Simulation summary

B35 FeGe
functional: AM05
remark: in its own antiferromagnetic order
net spin moment: 0.00 μ_B/atom
observed: FeGe (B20, P213): saturation moment per atom 0.5 μB (bulk, field-saturated helimagnet)

alpha-Ta5Si3
functional: revPBE+D3
lattice parameter a: 6.467 angstrom
cell parameter along the c axis: 11.749 angstrom
observed: a = 9.88, c = 5.06 Å (β, W5Si3 type)

orthorhombic Os2Si3 [Pbcn, No. 60]
functional: optB88-vdW
lattice parameter a: 11.288 angstrom
lattice parameter b: 9.036 angstrom
cell parameter along the c axis: 5.647 angstrom
observed: a = 11.094, b = 8.927, c = 5.551 Å (diffraction, on the paper's own axes)

CsVO3 [Pbcm], on the r2SCAN structure
functional: B3LYP
remark: it relaxed far from the starting structure
calculated band gap Eg: 4.98 eV
observed: optical gap 3.4 eV (absorption edge, approximate)

rutile CoF2
functional: r2SCAN
V/N: 11.5 Å3/atom
observed: volume 11.69 Å³/atom (diffraction)

chalcopyrite ZnGeAs2 [I-42d, No. 122]
functional: r²SCAN+D3
compressional wave velocity vp: 4.96 km/s
transverse speed of sound: 2.88 km/s
Debye characteristic temperature: 336 K
observed: transverse speed of sound 2.73 km/s, Debye temperature 263 K (from elastic constants)

cubic AgSbO3 [Fd-3m, No. 227]
functional: HSE06
lattice parameter a: 10.295 angstrom
observed: a = 10.32 Å (pyrochlore type, X-ray powder diffraction)

rhombohedral LuFe2O4 [R-3m, No. 166]
functional: PBE+U
m_spin(Fe): 3.68 μB

H-phase Ti2CS
functional: HSEsol
lattice parameter a: 3.153 angstrom
cell parameter along the c axis: 11.096 angstrom
observed: a = 3.21, c = 11.2 Å (hexagonal)

ilmenite-type MnTiO3
functional: HSE06
V/N: 10.8 Å3/atom
observed: volume 10.89 Å³/atom (diffraction)

CsCl-type ScRh
functional: BLYP
V/N: 17.5 Å3/atom
observed: volume 16.45 Å³/atom (diffraction)

alpha-Al2O3, r2SCAN-optimized structure
functional: G₀W₀@r²SCAN
calculated band gap Eg: 9.64 eV
observed: band gap 8.8 eV (α, direct)

Tl2Hg3S4 [C2/c], on the r2SCAN+rVV10 structure
functional: HLE17
calculated band gap Eg: 1.99 eV
observed: optical gap 2.05 eV (at an unstated temperature)

perovskite YFeO3, lattice parameters and atomic positions from r2SCAN+U
functional: HISS
calculated band gap Eg: 4.64 eV
observed: band gap 2.6 eV (n-type electrode)

trigonal Co4Nb2O9 [P-3c1, No. 165], lattice parameters and atomic positions from r2SCAN+U
functional: HSE06
remark: on the structure from r²SCAN+U
high-frequency dielectric constant: 4.83

chalcopyrite CdGeP2 [I-42d], on the r2SCAN structure
functional: r²SCANh
calculated minimum direct energy gap: 1.74 eV
observed: band gap 1.72 eV (chalcopyrite)

hexagonal W5B21 [P63/m, No. 176]
functional: optB88-vdW
remark: in the model cell's axes, which needn't be the real crystal's
C11: 599 GPa
C12: 108 GPa
C13: 145 GPa
C33: 515 GPa
C44: 249 GPa
C66: 245 GPa

cubic BaTiO3
functional: HSE06+D3
V/N: 12.2 Å3/atom
observed: volume 12.86 Å³/atom (diffraction)

rock-salt YbTe
functional: HSEsol
C33: 104 GPa
C44: 20.5 GPa
C66: 20.5 GPa

chalcopyrite ZnSnAs2
functional: r²SCAN0
lattice parameter a: 5.844 angstrom
cell parameter along the c axis: 11.700 angstrom
observed: a = 5.852, c = 11.705 Å (tetragonal)

InGaO3 II
functional: r²SCAN+rVV10
lattice parameter a: 3.313 angstrom
cell parameter along the c axis: 12.013 angstrom
observed: a = 3.31, c = 12.039 Å (diffraction)

Heusler Ni2ZrSn
functional: PBE+D3
enthalpy of formation: -0.56 eV per atom

beta-Cs2SO4
functional: r2SCAN
remark: the highest of several in any direction
longitudinal-optical (LO) phonon frequency at the Brillouin zone center: 1152 cm⁻¹

orthorhombic Cs2CdGe3Se8 [P212121, No. 19]
functional: LDA
enthalpy of formation: -0.61 eV per atom